DFT results

GeSe2, sheet, both in-plane lattice constants changed by +1.6%; PBEsol; EA: 5.85 eV
Ta3CN2 (P63/mmc); MACE-MPA-0 (machine-learned potential); ΔEf: -0.79 eV atom⁻¹
ZrTiO4 (I-4m2), +1.6% biaxial strain in the (001) plane, other dimensions held; PBE (remark: without LO-TO splitting); highest optical phonon frequency at Γ: 590 cm⁻¹ [observed: unstrained ZrTiO4 (zirconium titanate, Zr/Ti disordered, Pbcn): highest zone-centre phonon 790 cm⁻¹ (powder, Raman spectroscopy)]
ZrSnSSe3 (P3m1), biaxial ε∥ = +2%, (0001) plane; LDA; V/N: 24.4 Å³/atom
CdMnSeTe (Cm); LDA (remark: doubtful: it includes the strain energy of another functional's geometry); ΔEf: -0.23 eV atom⁻¹
LaGaAs (I-4m2); PBE+D3(BJ); ΔEf: -0.89 eV atom⁻¹
stannite-type Cu2ZnGeSe4; PBEsol+D3(BJ)+U; theoretical electronic band gap: 0.35 eV [observed: Cu2ZnGeSe4 (phase not stated): band gap 1.63 eV (direct)]
Cu2AuAg (Pmm2), biaxial ε∥ = +0.5%, (001) plane; PBEsol; longest Ag bond length in the first coordination shell: 2.768 Å; (001) out-of-plane strain: -0.543 %
alpha-quartz GeO2 (P3121); GW (G0W0 from PBE); theoretical electronic band gap: 5.94 eV [observed: band gap 6.6 eV (hexagonal, quartz type)]
monoclinic Li2ZrO3 (C2/c), +3% biaxial strain in the (001) plane; PBE; electron effective mass m*: 0.81 m₀
Co2InSb (P21), +1.5% uniaxial strain along [001]; LDA (remark: doubtful: the average over energy may be far from the value at the Fermi level itself, and can even change the other way); density of states within about 0.2 eV of the Fermi energy: 0.629 states/eV per atom
HfWO5 (Cc); PBE; theoretical electronic band gap: 2.25 eV